Calculated properties

Compound, Space group, System, Theory, Remark, Result, expt.
Al2Ga2SbAs3, Pmm2, -0.75% biaxial strain in the (001) plane, GFN1-xTB (tight binding), without LO-TO splitting, highest zone-center phonon 364 cm⁻¹, -
intermetallic Sc2Mn3Fe, #166, -, SevenNet-0 (machine-learned potential), -, volume 13.9 Å³ per atom, -
NbCu4, I4/m, -, MS2, -, density of states within about 0.2 eV of the Fermi level 0.631 states/eV per atom, -
indium gallium aluminum nitride InGaAlN3, #156, -, TASK, -, electron effective mass 0.19 electron masses, -
palladium indium fluoride Pd2InF8, #12, uniaxial strain ∥ [010]: +1%, HSE, -, "density of states within about 0.4 eV of the Fermi level 0.107 states/eV per atom; energy relative to the unstrained cell 0.590 meV/atom; uniaxial stress, positive in tension 1.331 GPa", -
LiNbO3-type MgSiO3, -, at 6 GPa, M06, -, calculated band gap 8.87 eV, "MgSiO3 (enstatite, Pbca) at ambient pressure: band gap = 8.8 eV (300 K, normal-incidence specular reflectance)"
Pt3S4O2, #146, -, LDA, doubtful: it includes the strain energy of another functional's geometry, energy of mixing from PtO2 and PtS2 in the P-3m1 structure 55.91 meV/atom, -
Si5C3Sn2, Imm2, -, OFR2, -, volume 15.8 Å³ per atom, -
PdSnF6, R-3m, -, MS0, -, calculated smallest direct gap 1.862 eV, -
Hf2N2Te, Immm, -, r²SCAN, doubtful, electron effective mass 0.39 electron masses, -
AuZrAsO5, #15, -, AM05, -, formation energy -1.55 eV per atom, -
ordered Hf0.25Zr0.25Ti0.5S2, #156, -, HSE06+D3(BJ), -, calculated band gap 1.04 eV, -
lanthanum yttrium silver telluride LaYAg2Te4, #4, -, GGA-PBEsol, -, formation energy -0.92 eV per atom, -
FrKBrCl, #10, -, GGA-PBEsol, -, formation energy -1.87 eV per atom, -
Mn3Fe2RuNi3Ga3, #44, -, PET-OMat-S (machine-learned potential), -, formation energy -0.20 eV per atom, -
ordered Mg0.25Hg0.25Zn0.5Se, #156, -, MACE-MPA-0+D3(BJ) (machine-learned potential), -, volume 25.2 Å³ per atom, -
ordered In0.25Ga1.25Al0.5O3, #1, -, MACE-MPA-0 (machine-learned potential), -, transverse speed of sound in a polycrystal 3.561 km/s; elastic Debye temperature 544.7 K, -
rhombohedral Sb2Te3, -, uniaxial strain ∥ [1-100]: -1.6%, MACE-MPA-0+D3(BJ) (machine-learned potential), without LO-TO splitting, highest zone-center phonon 175 cm⁻¹, "unstrained Sb2Te3 (rhombohedral, R-3m): highest zone-centre phonon = 165 cm⁻¹ (Raman spectroscopy)"
In5Al3P8, Cm, -, HSE, -, calculated smallest direct gap 2.176 eV, -
ordered W0.5Mo0.5SSe, #187, -, GFN1-xTB (tight binding), doubtful: it relaxed to a cell whose proportions differ from the given one's by over 8%; without LO-TO splitting, highest zone-center phonon 436 cm⁻¹, -
yttrium ruthenium gallium boride YRu2Ga2B, #123, -, LDA, -, volume 15.0 Å³ per atom, -
zirconium nickel silicide ZrNi2Si2, #139, "+2.4% biaxial strain in (001), no Poisson relaxation", HSE, without LO-TO splitting, highest zone-center phonon 447 cm⁻¹, -
BaSrTi2N4, I-4, -, GGA-PBEsol, -, mean electronic relative permittivity 7.452; long-wavelength refractive index (mean over directions) 2.730; birefringence (extraordinary less ordinary index) -0.138, -
InGaAl4P2As4, #8, -, optB86b-vdW, doubtful: it includes the strain energy of another functional's geometry, formation energy -0.44 eV per atom, -
Mn5Rh, P-62m, -, MACE-MPA-0 (machine-learned potential), without LO-TO splitting, highest zone-center phonon 207 cm⁻¹, -
In2GaSbAs2, I-4m2, -, r²SCAN, -, volume 28.6 Å³ per atom, -
tin lead silicide Sn2PbSi, #122, -, GGA-PBEsol, -, density of states within about 0.2 eV of the Fermi level 0.080 states/eV per atom, -
NiTe, R-3m, -1% uniaxial strain along [1-100], rVV10, -, calculated band gap 0.00 eV, -
intermetallic RuPtGaAl, #216, -, vdW-DF, -, density of states within about 0.2 eV of the Fermi level 0.452 states/eV per atom; mean Fermi velocity 3.994 10⁵ m/s, -
Cs2TeCl4I2, #139, -, GGA-PBEsol, -, lowest optical phonon at the zone centre (negative if imaginary) 10.98 cm⁻¹; mean electronic relative permittivity 4.355; long-wavelength refractive index (mean over directions) 2.087; birefringence (extraordinary less ordinary index) 0.341, -
ScAt3, #63, -, r²SCAN+D3(BJ), -, electron effective mass 0.77 electron masses, -
hafnium sulfide HfS2, #29, -, TPSS, doubtful: it includes the strain energy of another functional's geometry, formation energy -1.49 eV per atom, -